## LaScAl2O6 (lanthanum scandium aluminum oxide) (space group R32)
SevenNet-l3i5 (machine-learned potential) results
volume: 10.5 Å³ per atom

## alpha-quartz SiO2 (space group P3221), -1% biaxial strain in the (0001) plane
DFT-LDA results
volume: 11.6 Å³ per atom
experimental value: unstrained SiO2 (P3221): volume = 12.56 Å³/atom (diffraction)